Calculated properties

HSE06 predicts that In2Ti2O7 (space group C2/m) has a theoretical E_g^dir of 4.86 eV.

r2SCAN (on a learned potential's structures, which DFT didn't relax again where its forces were small, with any size correction from that potential's own relaxations) predicts that Li5GaF8 (space group P4332) (ion: Li, by: vacancy, directions: 1) has an E_m(V_Li) along the lowest-barrier path of 0.19 eV.

r²SCAN predicts that Co13Ni2 (space group P-1) has a shear modulus of 87 GPa and a modulus of elasticity in tension of 228 GPa.

r²SCAN gives ScNb2O6 (space group P21/c) a ρ of 5.08 g/cc, an energy above the convex hull of competing phases of 46 meV per atom, an atomization energy per atom of 6.90 eV atom⁻¹ and a D(E_F) of 0.33 per eV per atom.

As measured, FePt3 (Pm-3m) has a formation enthalpy of -82.78 kJ/mol (high-temperature direct synthesis calorimetry). r²SCAN predicts that isoferroplatinum (FePt3) has an enthalpy of formation of -0.30 eV atom⁻¹.

r²SCAN gives a (20-21)-oriented surface of C14 WFe2 a surface energy per unit area of 2.97 J/m2.

HSE06 predicts that Y2CuS (space group Cmcm) has a HSE06 bulk modulus of 81.8 GPa, a HSE06 shear modulus G of 35 GPa and a Young's modulus calculated with HSE06 of 91 GPa.

vdW-DF-cx predicts that ScAsTe (space group Pnma) has an average volume per atom of 21.8 Å³ per atom.

r²SCAN predicts that K3HP2O6F2 (space group Cc) has a B_0 of 33 GPa.

r²SCAN gives LiFeF3 (space group Cmc21) a total magnetic moment per atom of 0.00 μB per atom.

r²SCAN gives YFe4Si2 (space group Pnnm) (spin-unpolarized) a ρ of 6.75 g/cc, an atomization energy per atom of 4.68 eV atom⁻¹ and a D(E_F) of 1.436 per eV per atom.

r2SCAN+rVV10 predicts that a (0001)-oriented surface of Sr2(CN2)F2 (space group P-3m1) has a surface energy per unit area of 0.53 J/m2.